Simulation summary

We ran SevenNet-0 (machine-learned potential) on rhombohedral LaCo2Ge (R-3m) and found that its minimum optical phonon frequency ω_min at the Γ point (imaginary modes negative) is 62.99 cm⁻¹.
We ran DFT (LDA) on trigonal GeBi2Sb2Te7 (P3m1) and found that its theoretical widest gap in the density of states around EF is 0.264 eV and its theoretical E_LUMO − E_HOMO is 0.264 eV.
When a (110)-oriented surface of rutile germanium dioxide (15.7 Å film) is calculated with AM05 (remark: doubtful: it includes the strain energy of another functional's geometry), the surface energy σ is 0.97 J m⁻².
When a (10-11)-oriented surface of hexagonal LaCu2 (P6/mmm) (13.2 Å film) is calculated with DFT-PBEsol, the average DOS within approximately ±0.2 eV of the Fermi level is 0.756 states/eV per atom.
When orthorhombic ordered AlP0.25As0.75 (Pmm2) is calculated with DFT-r2SCAN, the length of lattice vector a is 3.977 Å, the unit-cell parameter b is 7.959 Å and the c is 5.620 Å.
We ran SevenNet-l3i5 (machine-learned potential) on MnP-type palladium monosilicide (Pnma) and found that its volume per atom is 15.1 Å^3/atom. As measured, PdSi (Pnma) has a volume of 14.65 Å³/atom (diffraction).
When trigonal Co2NiSi6 (P-3m1) is calculated with DFT-r2SCAN, the length of lattice vector a is 3.760 Å, the c is 9.263 Å, the calculated density is 5.052 g/cc, the average distance from each atom to its closest neighbor is 2.284 Å and the smallest interatomic separation is 2.264 Å.
When P substituting for Se in MnSe (R-3m) (1 in 14) is calculated with DFT-PBEsol (remark: doubtful), the cell spin magnetic moment is 0.001 μ_B and the largest on-site spin moment is 3.918 μ_B.